Simulation summary

With DFT-r2SCAN, we obtain for ScFeAl in Amm2 a degree of elongation of the equilibrium particle shape of 1.11, a Wulff shape flatness of 1.02, an area-averaged γ of the equilibrium crystal shape (ECS) of 1.754 J/m2, a ΔE_f (5 nm particle) of -0.148 eV/atom and a sphericity Ψ of the equilibrium particle shape of 0.96.
Calculations on the (113) surface of ScAgAl5 in P4/mmm with DFT-r2SCAN yield a surface energy of 1.07 J/m2.
Calculations on DyAsO4 in I4_1/amd, No. 141 with DFT-r2SCAN yield an average volume per atom of 13.1 A^3/atom. Experimentally, it has a volume of 13.10 Å³/atom (diffraction).
With DFT-r2SCAN, we obtain for Sr3MgSi2O8 in C2/c, No. 15 a shear elastic modulus of 65 GPa and a modulus of elasticity in tension of 163 GPa.
Calculations on the (10-10) surface of W2AlC in P63/mmc with DFT-r2SCAN yield a work function Φ of 4.06 eV.
With r2SCAN+rVV10, we obtain for RbScO2 in R-3m, No. 166 a ΔH_f of -3.01 eV/atom.
With r2SCAN+U, we obtain for Ca15Cu16MgO32 in I4/mmm, No. 139 a calculated band gap of 0.84 eV.
Calculations on the ordered Mg0.125Zn1.875SiO5 (11-1) surface in P1, No. 1 with DFT-r2SCAN (remark: may be polar) yield a surface energy of 1.06 J/m2.
With B3LYP, we obtain for ZnO a calculated band gap of 2.78 eV. Experimentally, it has a band gap of 3.44 eV.
Calculations on Ta2MnAl3 in R-3m with DFT-r2SCAN yield a bulk elastic modulus of 161 GPa.
Calculations on the (211) surface of C15 ZrMo2 in Fd-3m with DFT-r2SCAN yield a work function Φ of 3.79 eV.
Calculations on a Zn substitutional on In (Zn_{In}) in In2Se5 in C2/m, No. 12 with the study of a defect (r2SCAN+rVV10, along one configuration coordinate) yield a FWHM of the defect emission band at 300 K of 0.27 eV and a defect electron-phonon coupling strength (Huang-Rhys S) of 9.5.